[optB88-vdW] LaPO4 (space group P21/c): volume = 12.9 Å³/atom; vs lab value: volume = 12.74 Å³/atom (diffraction)
[vdW-DF2] SrB₄O₇ (space group Pmn2₁): formation energy per atom = -2.79 eV/atom; vs lab value: formation enthalpy = -3332.6 kJ/mol, or -2.8783 eV/atom (orthorhombic, 298 K)